compound, space group, theory, atomic volume [Å³/atom], measured
L10 MnNi, -, PET-OMat-S (machine-learned potential), 12.4, volume = 11.89 Å³/atom (diffraction)
Na₂SrGeBr₆, "R3, #146", PET-OMAD-S (machine-learned potential), 31.1, -